First-principles data

Q: What does PBEsol give for In3Ga2N5 [C2/m]?
A: The average distance from the In site to its 6 nearest neighbors is 2.291 angstrom.

Task: estimate the CHGNet 0.3.0+D3(BJ) (machine-learned potential) result for InAsO4 [P3121] (+2.4% biaxial strain in the (0001) plane, other dimensions held).
Answer: elastic strain energy 2.553 meV atom⁻¹ and average of the two in-plane principal stresses (tension taken as positive) 0.801 GPa

Task: estimate the PBEsol result for tin monosulfide (SnS) [Pnma, no. 62] (-2.4% (010) biaxial strain, out-of-plane dimension fixed) (remark: doubtful).
Answer: ⟨ε∞⟩ 23.25 and long-wavelength index of refraction (isotropic average) 4.822
Experimentally, SnS (Pnma) has a refractive index of 3.6 (single crystal, doped, infrared reflectivity). Experimentally, unstrained SnS (Pnma) has an electronic permittivity of 19 (single crystal, along b, 300 K, oscillator fit to polarised far-infrared reflectivity).

Task: estimate the PW91 result for Pb2Ru2O5 [P4/mmm, no. 123].
Answer: computed energy gap 0.00 eV